DFT results

[mBEEF] Ni4Au5 in I4/mmm (remark: doubtful: it includes the strain energy of another functional's geometry): ΔE_f = 0.06 eV per atom
[DFT (LDA)] PtS in F-43m: ΔE_f = -0.07 eV per atom [experiment: PtS (cooperite, P42/mmc): formation enthalpy -81.6 kJ/mol]
[vdW-DF-cx] TaPtSi in F-43m: ΔE_f = -0.27 eV per atom
[DFT (r2SCAN)] Ba2MnS4 in Fmmm (remark: not the ground state): ΔE_f = -1.67 eV per atom
[DFT-PBEsol] Hf6GeAs2 in P-62m, ordered P-62m structure with 42% unlike-atom pairs: ΔE_f = -0.77 eV per atom
[MACE-MPA-0 (machine-learned potential)] Ti2V2C3 in R3m: ΔE_f = -0.62 eV per atom
[DFT-PBEsol] ZrMn2 in Fd-3m: ΔE_f = -0.23 eV per atom [experiment: ZrMn2 (P63/mmc): formation enthalpy -66.6 kJ/mol, or -0.2301 eV/atom (high-temperature drop calorimetry)]
[SevenNet-0 (machine-learned potential)] CaCuAuSn2 in P-1: ΔE_f = -0.42 eV per atom
[PET-OMAD-S (machine-learned potential)] Cd2Hg2SSe3 in P3m1: ΔE_f = -0.39 eV per atom
[SevenNet-0 (machine-learned potential)] CaLaMn4As4 in P4/mmm: ΔE_f = -0.63 eV per atom
[SCAN] Ni10AlGaAs2 in I4/mmm (remark: doubtful: it includes the strain energy of another functional's geometry): ΔE_f = -0.37 eV per atom
[DFT (LDA)] shandite Co3Sn2S2: ΔE_f = -0.44 eV per atom
[hybrid DFT (HSE06)] YLuTa2N4O2 in Fmm2 (remark: doubtful: it includes the strain energy of another functional's geometry): ΔE_f = -1.98 eV per atom
[DFT (r2SCAN)] Ni4Rh in I4/m: ΔE_f = 0.00 eV per atom
[hybrid DFT (HSE06)] Cs6AgAuS2 in P-6m2: ΔE_f = -0.58 eV per atom
[DFT (LDA)] Cd2Be4Se3Te3 in P3m1 (remark: doubtful: it includes the strain energy of another functional's geometry): ΔE_f = -0.42 eV per atom
[PET-OMAD-S (machine-learned potential)] PtTi in R-3m: ΔE_f = -0.61 eV per atom
[DFT (r2SCAN)] ZrCo6P4 in P-6m2: ΔE_f = -0.69 eV per atom
[DFT-PBEsol] cubic NbC: ΔE_f = -0.64 eV per atom [experiment: formation enthalpy -33.2 kcal/mol (298 K)]
[DFT (LDA)] ZrTi4Se10 in P-3m1 (remark: doubtful: it includes the strain energy of another functional's geometry): ΔE_f = -1.21 eV per atom
[DFT (r2SCAN)] WTi2IrO8 in Cmm2: ΔE_f = -2.46 eV per atom
[SCAN] GaSiP in R3m: ΔE_f = -0.28 eV per atom
[r2SCAN+rVV10] Sn2GeZnS4 in Pm: ΔE_f = -0.56 eV per atom
[vdW-DF] TaSn4S7Se3 in P3m1 (remark: doubtful: it includes the strain energy of another functional's geometry): ΔE_f = -0.44 eV per atom
[DFT (r2SCAN)] Ca2Ir4ZnSn3 in P-4m2: ΔE_f = -0.47 eV per atom
[DFT (r2SCAN)] TaSe2 in P42/mnm: ΔE_f = -0.71 eV per atom
[SevenNet-l3i5 (machine-learned potential)] Cu4Co8Sn3Si in R-3m: ΔE_f = 0.00 eV per atom
[DFT-PBEsol] FeMnSb2O8 in Cmmm: ΔE_f = -1.50 eV per atom
[hybrid DFT (HSE06)] Ga5N2P2Sb in I-4m2 (remark: doubtful: it includes the strain energy of another functional's geometry): ΔE_f = -0.14 eV per atom
[DFT (r2SCAN)] EuCuBi in P63/mmc: ΔE_f = -0.64 eV per atom
[DFT (LDA)] CsCl3 in R-3m (remark: doubtful: it includes the strain energy of another functional's geometry): ΔE_f = -1.20 eV per atom
[rev-vdW-DF2] TiPt3Se6Te2 in P3m1: ΔE_f = -0.53 eV per atom